{"formula": "TaWS3Se", "case": "sheet, -2% uniaxial strain in its plane, at right angles to a shortest lattice vector", "xc": "RPBE", "remark": "doubtful", "work function [eV]": 5.4}
{"formula": "Sn4PtSe10", "sg": "P-3m1", "case": "+2% uniaxial strain along [11-20]", "xc": "r2SCAN+rVV10", "mean transverse strain [%]": -0.728}
{"formula": "BaHfFe2Si2", "sg": "P4mm", "case": "+1.6% biaxial strain in the (100) plane", "xc": "LDA", "volume [Å³ per atom]": 20}
{"formula": "Sn2Ge3Si3", "sg": "P3m1", "case": "at 2 GPa", "xc": "PBEsol", "volume [Å³ per atom]": 24}
{"formula": "PdCu7In4", "sg": "P-3m1", "case": "+1% uniaxial strain along [11-20]", "xc": "PBEsol", "volume [Å³ per atom]": 15}
{"formula": "Ca2BiTaO6", "sg": "I4/m", "xc": "LDA", "lattice constant a [Å]": 5.696, "lattice constant c [Å]": 8.341, "density [g/cm³]": 6.947, "mean distance to the nearest neighbour [Å]": 2.088}
{"formula": "Si2GeO6", "sg": "C2", "case": "+3% biaxial strain in the (001) plane", "xc": "PBE", "energy relative to the unstrained cell [meV/atom]": 5.318, "mean in-plane stress, positive in tension [GPa]": 2.102}
{"formula": "phosphorus", "case": "two-dimensional crystal", "xc": "PBEsol", "computed band gap [eV]": 0.7}
{"formula": "W2S3Te", "case": "sheet", "xc": "PBE", "remark": "doubtful", "electron affinity [eV]": 3.3}
{"formula": "PbMgSe2", "sg": "P-6m2", "xc": "rev-vdW-DF2", "remark": "doubtful", "density of states within about 0.2 eV of the Fermi level [states/eV per atom]": 0.243}
{"formula": "Cu7AuIn4", "sg": "P2/m", "xc": "PBEsol", "volume [Å³ per atom]": 15}
{"formula": "HfZrTi2O8", "sg": "I-4m2", "xc": "PBE", "remark": "doubtful: it includes the strain energy of another functional's geometry", "formation energy [eV per atom]": -3.2}
{"formula": "scandium aluminate", "sg": "P4/mbm", "xc": "PBE", "hole mass (harmonic mean over directions) [m_e]": 0.690, "shear modulus (Hill average) [GPa]": 119.8, "Young's modulus (Hill average) [GPa]": 299.3, "energy relative to the R-3c structure [meV/atom]": 139.4, "Poisson's ratio (Hill average)": 0.249, "experiment": "ScAlO3 (perovskite, Pnma): shear modulus = 140 GPa (isotropic aggregate value)"}
{"formula": "GaBNP", "sg": "P-6m2", "case": "-0.5% biaxial strain in the (0001) plane", "xc": "PET-OMat-S+D3(BJ) (machine-learned potential)", "volume [Å³ per atom]": 16}
{"formula": "SnPtS2Se2", "sg": "Pm", "case": "at 8 GPa", "xc": "PET-OMat-S+D3(BJ) (machine-learned potential)", "remark": "without LO-TO splitting", "highest zone-center phonon frequency [cm⁻¹]": 344}
{"formula": "niobium phosphide", "sg": "I4_1md", "case": "+3% uniaxial strain along [001], other dimensions held", "xc": "HSE06", "computed band gap [eV]": 0.0, "experiment": "unstrained NbP (I41md): band gap = 0 eV (a metal, no gap)"}
{"formula": "Al3P2As", "sg": "Imm2", "case": "-1% uniaxial strain along [001]", "xc": "PBEsol", "energy relative to the unstrained cell [meV/atom]": 0.528, "uniaxial stress, positive in tension [GPa]": -0.763}
{"formula": "GaAlSbBi", "sg": "P3m1", "case": "-0.75% biaxial strain in the (0001) plane", "xc": "PBE", "volume [Å³ per atom]": 31}
{"formula": "InGaAlAs3", "sg": "Cm", "xc": "PBE+D3", "hole mass (harmonic mean over directions) [m_e]": 0.077}
{"formula": "rock-salt hafnium nitride", "sg": "Fm-3m", "case": "+1.2% biaxial strain in the (111) plane", "xc": "PBE", "computed band gap [eV]": 0.0, "experiment": "unstrained HfN (Fm-3m): band gap = 0 eV (a metal, no gap)"}
{"formula": "CuAl3", "sg": "P-3m1", "xc": "PBEsol", "elastic Debye temperature [K]": 410.3}
{"formula": "CsKCl2", "sg": "R-3m", "case": "+1% biaxial strain in the (0001) plane", "xc": "PBE0@PBE", "computed band gap [eV]": 7.1}
{"formula": "Ag2AuCl3", "sg": "P-3m1", "case": "on the lattice of Ag2AuBr3", "xc": "PW91", "remark": "doubtful: so small a gap may close between the k-points", "computed band gap [eV]": 0.1}
{"formula": "K2NiF4-type Ba2ZrS4", "case": "+1% biaxial strain in the (001) plane, other dimensions held", "xc": "LDA", "remark": "without LO-TO splitting", "highest zone-center phonon frequency [cm⁻¹]": 367}